Formula & Space group & System & observed & Functional & Remark & Volume [Å^3/atom] \\
\hline
tetragonal PdCu4 & I4/m, No. 87 & uniaxial strain ε = +2.25% along [001] & unstrained PdCu4 (P42/m): volume = 12.44 Å³/atom (diffraction) & vdW-DF-C09 & - & 12.1 \\
Sr2Mg4Bi3Sb & Amm2 & - & - & GGA-PBEsol & - & 29.8 \\
tetragonal Cu4TiTe4 & I-42m, No. 121 & uniaxial strain ε = +0.75% along [110] & - & DFT-LDA & - & 22.8 \\
HfZrTa2N2 & Imma & - & - & GGA-PBEsol & - & 14.0 \\
hexagonal SrPd2In & P63/mmc, No. 194 & - & - & GGA-PBEsol & - & 23.0 \\
orthorhombic HgSe & Cmc21, No. 36 & - & HgSe (F-43m): volume = 28.07 Å³/atom (diffraction) & HISS & - & 28.8 \\
trigonal ordered Sn0.5Ge0.5 & P3m1, No. 156 & +0.75% (11-20) biaxial strain & - & HISS & - & 28.1 \\
triclinic CsAlC2S2O4 & P-1, No. 2 & - & - & GGA-PBEsol & - & 17.2 \\
rhombohedral CsInO2 & R-3m, No. 166 & - & - & PBEsol+D3 & - & 16.4 \\
orthorhombic TaMo5 & Cmmm, No. 65 & -1% (001) biaxial strain & - & r²SCAN & - & 15.8 \\
tetragonal WGe2 & I4/mmm, No. 139 & uniaxial strain ε = -1% along [110] & - & GGA-PBEsol & - & 14.8 \\
YCuGa5 & P4/mmm & - & - & GGA-PBEsol & - & 17.5 \\
tetragonal TaRh & P4/mmm, No. 123 & - & - & GGA-PBEsol & - & 15.4 \\
VPd3 & Pm-3m & - & VPd3 (I4/mmm): volume = 14.34 Å³/atom (diffraction) & HISS & not the ground state; doubtful & 15.4 \\
cubic MgYPdRh & F-43m, No. 216 & - & - & OFR2 & - & 17.8 \\
tetragonal Ti2InSi & P4/mmm, No. 123 & - & - & MS1 & - & 16.7 \\